Formula	Space group	System	Theory	Remark	Result	measured
Co₂FeAl	No. 123	-	r2SCAN	without LO-TO splitting	ω_max(Γ) 379 cm⁻¹	-
InGaAlSbP₄	No. 6	-	optPBE-vdW	-	atomic volume 24.2 Å³ per atom	-
Ba₂TaNO₃	No. 63	-	OFR2	-	computed lowest direct bandgap 1.045 eV	-
Sc3CuO6	P-1	-1.5% biaxial strain in the (010) plane	DD-r²SCANH	-	computed lowest direct bandgap 2.520 eV	-
K₂CaH₃F	No. 71	-	PBEsol	without LO-TO splitting	ω_max(Γ) 1276 cm⁻¹	-
selenium disulfide (SeS₂)	No. 5	+1% uniaxial deformation along [010]	MACE-MPA-0+D3(BJ) (machine-learned potential)	doubtful: it relaxed to a cell whose proportions differ from the given one's by over 8%	atomic volume 27.4 Å³ per atom	-
Cu₃TaS₂Te₂	No. 35	+1.5% uniaxial deformation along [010]	r2SCAN	-	strain energy 1.000 meV per atom; tension-positive uniaxial stress 0.908 GPa	-
Rh₅Cu	No. 123	-	MS-PBEl	-	computed energy band gap 0.00 eV	-
MgAl₂Se₄	No. 121	-	r²SCAN+D3(BJ)	-	atomic volume 24.7 Å³ per atom	-
Nb5Cu	Cmmm	-	r²SCAN+rVV10	-	DOS near E_F (about ±0.2 eV) 1.022 states/eV per atom	-
KRhF₆	No. 148	pressurized to 10 GPa	r2SCAN	-	relative volume change -19.89 %	-
YAlSn	P-6m2	-	HSE06	-	lowest zone-centre optic mode frequency (negative when imaginary) -45.14 cm⁻¹	-
CdPbSeTe	No. 156	-	LDA	-	electron effective mass 0.21 mₑ	-
SrNbO₂	No. 166	-	HSE06	doubtful: a missing or small moment may come from starting with too little spin, or none	computed energy band gap 0.00 eV	-
TiMo2Ir	F-43m	-	HSE06	-	DOS near E_F (about ±0.2 eV) 0.558 states/eV per atom; ⟨v_F⟩ 3.950 10⁵ m/s	-
MoNiSn	P63/mmc	on the lattice of NbNiSn	PBEsol	-	net spin moment 0.00 μ_B/atom	-
Lu₂CN₂O₂	No. 164	-	PBEsol	-	lowest zone-centre optic mode frequency (negative when imaginary) 92.17 cm⁻¹; relative permittivity ε_r (electronic contribution, averaged over directions) 4.249; directionally averaged long-wavelength refractive index 2.061; birefringence Δn (n_e − n_o) 0.332	-
Hg₂Sn₂BiAs₃	No. 5	-	PBEsol	-	atomic volume 29.7 Å³ per atom	-
ordered Ga₀.₂₅Al₀.₅In₀.₂₅P₀.₂₅As₀.₇₅	No. 6	-	HISS	-	atomic volume 23.1 Å³ per atom	-
Ti₂ZnSn	No. 123	-	HSE06	-	single-crystal elastic constant C13 81.59 GPa; single-crystal elastic constant C33 189.9 GPa; single-crystal elastic constant C44 103.4 GPa; ν_VRH 0.236; longitudinal wave speed c_L in a polycrystal 5.654 km/s; speed of sound (shear waves, polycrystal) 3.324 km/s	-
GaAl2P2As	I-4m2	+1.5% uniaxial strain along [110]	PBEsol	without LO-TO splitting	ω_max(Γ) 433 cm⁻¹	-
LaMnSi₂	No. 63	-	PBEsol	-	net spin moment 0.46 μ_B/atom	saturation moment per atom = 0.45 μB (powder, 4.2 K, magnetisation extrapolated to infinite field)
KSc₂BiO₆	No. 146	pressurized to 8 GPa	r2SCAN	-	computed energy band gap 1.87 eV	-
TiPtNiZn	No. 119	-	r2SCAN	-	⟨v_F⟩ 1.952 10⁵ m/s	-
Zr3TaC	Pm-3m	on the lattice of Ti3TaC	HSE06	without LO-TO splitting	ω_max(Γ) 717 cm⁻¹	-
AlB2-type yttrium disilicide	-	-0.8% uniaxial deformation along [0001]	LDA	-	DOS near E_F (about ±0.2 eV) 0.570 states/eV per atom; ⟨v_F⟩ 7.045 10⁵ m/s; strain energy 0.372 meV per atom; tension-positive uniaxial stress -1.130 GPa	-
Ni₂Ga₂Al	No. 164	+0.5% (0001) biaxial strain	HSE06	without LO-TO splitting	ω_max(Γ) 345 cm⁻¹	-
ordered In₀.₂₅Al₀.₇₅P₀.₅As₀.₅	No. 115	-	DD-RSH-CAM	-	computed energy band gap 2.04 eV	-
Rb₂CuAuC₄	No. 47	pressurized to 0.5 GPa	PBEsol	without LO-TO splitting	ω_max(Γ) 2005 cm⁻¹	-
Ba₂LaTaO₆	No. 148	-	vdW-DF2	without LO-TO splitting	ω_max(Γ) 728 cm⁻¹	-
MgMnC₂O₆	No. 148	-0.5% (101̄0) biaxial strain	LDA	-	largest local magnetic moment (spin contribution) 4.815 μ_B	-
La₂AlSi₂	No. 71	same cell size and shape as La₂InSi₂	HSE03+SOC	-	computed energy band gap 0.00 eV	-